Computed values

Compound  Symmetry  Case  Theory  Remark  Result  experimental value
PbAs2S4  Pnma  at 8 GPa  SCAN  -  calculated band gap 0.59 eV  -
orthorhombic SrZrPt2Ga2  Imm2  under 0.5 GPa  PBE  -  volume 20.6 Å³/atom  -
GeTiO3  R-3  -  PBEsol  -  mean electron mass 1.41 m_e  -
rhombohedral P4Te3  R-3m  -  PBE+D3(BJ)  -  density 5.619 g/cm³; mean distance to the nearest neighbour 2.649 Å; lattice constant a 3.801 Å; lattice constant c 35.91 Å; mean distance from the P site to its first shell of neighbours 2.661 Å  -
trigonal Te  P3121  -  PBE+D4+SOC  without LO-TO splitting  top optical phonon 125 cm-1  highest zone-centre phonon 141 cm⁻¹ (Raman at room temperature)
hexagonal Lu3Fe13C2  P6/mmm  -  PBE  -  lattice constant a 4.993 Å; lattice constant c 10.69 Å  -
orthorhombic SrAl3Ga  Cmmm  -  PBE  -  density of states within about 0.4 eV of the Fermi level 0.296 states/eV per atom; energy relative to the I-4m2 order -30.39 meV/atom  -
rhombohedral CrCo3  R-3m  -  PBE  -  net moment 0.93 μB/atom  -
cubic Na  Fm-3m  -  r²SCAN  -  density of states within about 0.2 eV of the Fermi level 0.444 states/eV per atom; mean Fermi velocity 11.07 10⁵ m/s; Drude plasma energy (mean over directions) 6.144 eV; resistivity times mean free path, ρλ (mean over directions) 14.14 10⁻¹⁶ Ω m²; energy relative to the bcc structure 1.76 meV/atom  Na (Im-3m): plasma energy 5.7 eV (by fitting optical data)
orthorhombic ordered W0.5Mo0.5GeSi  Cmmm  +1.5% shear, axes [100] and [010]  LDA  -  density of states within about 0.2 eV of the Fermi level 0.180 states/eV per atom  -
cubic ordered Ba0.5Sr0.5MnO3  Fm-3m  -  PET-OMat-S (machine-learned potential)  not the ground state  longitudinal speed of sound in a polycrystal 6.119 km/s; transverse speed of sound in a polycrystal 3.711 km/s; elastic Debye temperature 528.5 K  -
alpha-MnS  -  at the lattice parameters of CdS  r²SCAN  -  net moment 2.50 μB/atom  -
monoclinic ordered BiTa0.5Nb0.5O4  Pm  -  HSE06@PBE  -  calculated band gap 3.46 eV  -
cubic LaAlO3  Pm-3m  +2% uniaxial strain along [110], other dimensions held  PET-OMAD-S (machine-learned potential)  -  energy relative to the unstrained cell 5.082 meV/atom; uniaxial stress, positive in tension 7.142 GPa  -
HfZrN2  P-6m2  -2.4% biaxial strain in the (0001) plane  PBEsol  -  strain normal to the (0001) plane 1.343 %  -
tetragonal Pb2SnTiO6  P4mm  -  HSE06  -  calculated smallest direct gap 3.328 eV  -